First-principles data

Task: estimate the r2SCAN+U result for Rb3PuF6 (#14).
Answer: volume 21.9 Å³/atom

Task: estimate the r2SCAN meta-GGA result for Rh2CuSb (#225).
Answer: volume 14.6 Å³/atom

Task: estimate the r2SCAN meta-GGA result for Sr8CuZn2 (P-1).
Answer: volume 44.5 Å³/atom

In experiments on ScSb (Fm-3m), the volume is 25.05 Å³/atom (diffraction).
Task: estimate the r2SCAN+rVV10 result for rock salt ScSb.
Answer: volume 25.1 Å³/atom

Q: What does r2SCAN meta-GGA give for Al5As3S3 (#25)?
A: The volume is 22.9 Å³/atom.

Task: estimate the r2SCAN+rVV10 result for Ba2SrSn2As4 (#12).
Answer: volume 30.6 Å³/atom

Task: estimate the r2SCAN+rVV10 result for Rb3CeDy3Se8 (#166).
Answer: volume 32.0 Å³/atom

Task: estimate the r2SCAN meta-GGA result for BaLaAlO4 (#11).
Answer: volume 16.6 Å³/atom

Q: What does r2SCAN meta-GGA give for AgZr(BO3)2 (C2/c)?
A: The volume is 11.1 Å³/atom.

When MgMoTeO6 (P21212) is measured, the volume is 13.12 Å³/atom (296 K, diffraction).
Q: What does r2SCAN+rVV10 give for MgMoTeO6 (#18)?
A: The volume is 12.9 Å³/atom.

Task: estimate the r2SCAN meta-GGA result for K5BaH7 (#63).
Answer: volume 22.2 Å³/atom

Task: estimate the r2SCAN meta-GGA result for Pt2Ga5 (#15).
Answer: volume 17.2 Å³/atom

Q: What does r2SCAN+U give for Ba3CeNi2O8 (P-3m1)?
A: The volume is 16.5 Å³/atom.

Task: estimate the r2SCAN meta-GGA result for Y8CAs3S3 (#166).
Answer: volume 23.6 Å³/atom

Task: estimate the r2SCAN meta-GGA result for Mn5S6 (#163).
Answer: volume 17.7 Å³/atom

Task: estimate the r2SCAN+rVV10 result for LiAgCeBr6 (#163).
Answer: volume 28.7 Å³/atom

Q: What does r2SCAN meta-GGA give for YAu5 (#8)?
A: The volume is 19.4 Å³/atom.

Q: What does r2SCAN+rVV10 give for Ba5As2OSe (#36)?
A: The volume is 33.4 Å³/atom.

Q: What does r2SCAN+rVV10 give for SiTe (#36)?
A: The volume is 28.7 Å³/atom.

Task: estimate the r2SCAN meta-GGA result for CaAgZn5 (#62).
Answer: volume 16.7 Å³/atom

Task: estimate the r2SCAN meta-GGA result for MnCoPd6 (#123).
Answer: volume 14.5 Å³/atom

Q: What does r2SCAN meta-GGA give for AuAlBi (P4/nmm)?
A: The volume is 22.0 Å³/atom.

In experiments on C6H16Cl2N2Pd (Cc), the volume is 9.48 Å³/atom (100 K, diffraction).
Q: What does r2SCAN+rVV10 give for C6H16Cl2N2Pd (#9)?
A: The volume is 9.2 Å³/atom.

Task: estimate the r2SCAN meta-GGA result for ThCo3 (#166).
Answer: volume 15.1 Å³/atom

Q: What does r2SCAN meta-GGA give for Ni6CuSn (P-6m2)?
A: The volume is 11.7 Å³/atom.

In the lab, Cr3B7O13Br (F-43c) shows a volume of 9.30 Å³/atom (diffraction).
Task: estimate the r2SCAN+U result for Cr3B7O13Br (F-43c).
Answer: volume 9.3 Å³/atom

Task: estimate the r2SCAN+rVV10 result for Cs3Cd2Br3Cl4 (#71).
Answer: volume 33.2 Å³/atom

Q: What does r2SCAN meta-GGA give for CaLa2Zn8 (#71)?
A: The volume is 20.9 Å³/atom.

Task: estimate the r2SCAN+rVV10 result for Y8Bi3AsTe4 (#166).
Answer: volume 29.2 Å³/atom

Task: estimate the r2SCAN+U result for Cs4CeF7 (#12).
Answer: volume 27.0 Å³/atom

In the lab, Pb2(CO3)Br2 (P4/mbm) shows a volume of 19.67 Å³/atom (diffraction).
Q: What does r2SCAN meta-GGA give for Pb2(CO3)Br2 (P4/mbm)?
A: The volume is 20.0 Å³/atom.

Q: What does r2SCAN meta-GGA give for Na2W4O13 (#2)?
A: The volume is 13.8 Å³/atom.